| formula | symmetry | case | theory | computed smallest valence-to-conduction band gap at the same k-point [eV] | experiment |
|---|---|---|---|---|---|
| SrTe | Fm-3m | in the BaTe lattice | r²SCAN | 2.829 | unstrained SrTe (Fm-3m): smallest direct gap 3.6 eV (optical spectroscopy) |
| rhombohedral Al4C3 | R-3m | +1.5% uniaxial strain along [0001] | LDA | 1.989 | - |
| ordered In₀.₇₅Ga₀.₂₅As | P-4m2 | in the In₃GaP₄ lattice | HSEsol | 1.133 | unstrained In0.75Ga0.25As (alloy, F-43m): band gap 0.57 eV (12 K, band-to-band photoluminescence peak) |
| KLiTe | P4/nmm | - | GW (G₀W₀@PBE) | 3.944 | - |
| AlInN2 | R-3m | - | HSE06 | 3.614 | Al0.5In0.5N (alloy, wurtzite, P63mc): optical gap 2.56 eV (film, sputtered on sapphire, degenerate n-type 10^20-10^21 cm-3, Burstein-Moss shifted) |
| rocksalt CaS | - | - | GW (G₀W₀@PBE) | 5.023 | smallest direct gap 5.34 eV (NaCl type, single crystal, 2 K, direct gap at X point) |
| half-Heusler TiCoSb | F-43m | +2.4% biaxial strain parallel to (001) | HSE06 | 2.372 | - |
| BP | F-43m | in the BAs lattice | HSE06 | 4.151 | BP (F-43m): smallest direct gap 4.25 eV (film, photo- and electroreflectance) |
| rocksalt LiCl | - | (110) biaxial strain, ε_∥ = +3%, ε_⊥ = 0 | LDA | 5.696 | unstrained LiCl (NaCl structure, Fm-3m): band gap 9.4 eV |
| BN | Fmm2 | -3% biaxial strain parallel to (010) | mBJ | 6.596 | BN (hexagonal (h-BN), P63/mmc): smallest direct gap 6.4 eV (film, 300 K, photocurrent spectroscopy) |
| cubic double perovskite Ba₂MgWO₆ | - | - | PBEsol0 | 5.024 | - |
| antifluorite K₂Te | - | at 3 GPa | GW (G₀W₀@PBE) | 4.238 | - |
| wurtzite AlN | P63mc | -1.2% biaxial strain in the (0001) plane | HSE06 | 5.747 | unstrained AlN (P63mc): band gap 6.02 eV |
| antifluorite Na₂O | - | - | PBEsol | 1.951 | - |
| layered perovskite Sr₂TiO₄ | - | - | GW (G₀W₀@PBEsol) | 4.071 | - |
| ScInAlN₃ | P3m1 | - | LDA | 2.182 | - |
| Sr₂YTaO₆ | I4/m | - | HSE06@PBE | 5.818 | Sr2YTaO6 (P21/c): optical gap 4.7 eV (at room temperature, from the onset of optical absorption) |
| RbLaS₂ | R-3m | - | r²SCAN | 3.173 | - |
| AlBP₂ | P3m1 | - | HSE06@PBE | 2.092 | - |
| ordered Mg₀.₅Hg₀.₅S | P-4m2 | in the CdHgS₂ lattice | r²SCAN | 1.420 | - |
| CsCdBr₃ | P6₃/mmc | - | HSE06@PBE | 4.024 | optical gap 4.1 eV (experimental value quoted from earlier work) |
| rocksalt CaSe | - | ε_[001] = +1.5%, uniaxial | GW (G₀W₀@PBE) | 4.628 | unstrained CaSe (NaCl structure, Fm-3m): smallest direct gap 4.9 eV (2 K, at X) |
| antifluorite Li₂Te | Fm-3m | - | PBE | 3.269 | - |
| alpha-quartz BeF₂ | P3₁21 | - | PBEsol | 8.491 | - |